Compound; Space group; System; Theory; Remark; Result; experiment
NaRaAs; P-62m; -; r2SCAN+rVV10; -; "energy liberated on incorporation of O2 7.05 eV per molecule; first-step O2 uptake by mass 1.2 %"; -
BaSiF6; R-3m; -; PBE0; -; average volume per atom 13.3 Å³ per atom; volume = 13.08 Å³/atom (diffraction)
rhombohedral LiF5; No. 160; -; GGA-PBE; -; average volume per atom 14.8 Å³ per atom; -
Mn3RhAl4; P4/mmm; -; r²SCAN; the magnetic order is undecided; "maximum magnetic moment on an individual atom 3.25 μ_B; saturation magnetic polarisation Js 0.27 T; abs(P(EF)) 1 %; energy by which FM order is favored over the best competing order -45 meV per magnetic atom"; -
rhombohedral SrHf(BO3)2; No. 148; -; G0W0 from r2SCAN; -; calculated Eg,dir − Eg (G0W0, no excitonic effects) 0.11 eV; -
tetragonal K2WTcO6; No. 123; -; r²SCAN; -; net spin moment 0.00 μB per atom; -
orthorhombic NbPSe; No. 71; -; r²SCAN; -; average volume per atom 17.6 Å³ per atom; volume = 17.15 Å³/atom (diffraction)
ZrTc2Si; Pnma; no spin; r²SCAN; -; average volume per atom 15.7 Å³ per atom; -
BiRe2O6; C2/c; -; GGA-PBE; -; "mass per unit volume 9.97 g/cm3; energy relative to competing phases 25 meV per atom; crystal binding energy relative to isolated atoms 5.57 eV/atom; N(EF) 0.27 per eV per atom"; -
orthorhombic barium hydroxide; No. 62; -; r²SCAN; -; net spin moment 0.00 μB per atom; -
Ag3VO4; C2/c; -; GGA-PBE; -; average volume per atom 15.4 Å³ per atom; volume = 14.58 Å³/atom (100 K, diffraction)
trigonal LiIrTe2; No. 164; -; r²SCAN; -; bulk elastic modulus 54 GPa; -
orthorhombic BaBeO2; No. 64; -; r²SCAN; -; calculated direct gap Eg^dir 4.71 eV; -
orthorhombic SrGeF; No. 62; -; PET-MAD, harmonic, on a structure that the potential relaxed and DFT didn't; -; "lowest Γ-point optical phonon frequency from a machine-learned potential (negative if imaginary) -59 cm⁻¹; highest Γ-point phonon frequency without LO-TO splitting (machine-learning potential) 282 cm⁻¹; minimum phonon frequency over cell-doubling q-points with a machine-learned interatomic potential (negative values denote imaginary frequencies) -50 cm⁻¹; imaginary soft-mode frequency from an ML potential (most negative value, 0 if none) -59 cm⁻¹; phonon ω_max (MLIP) 291 cm⁻¹"; -
hexagonal TiFeSi; No. 189; non-spin-polarized; r²SCAN; -; bulk elastic modulus 203 GPa; -
corundum-type vanadium(III) oxide; -; -; r²SCAN; -; bulk elastic modulus 198 GPa; bulk modulus = 173.5 GPa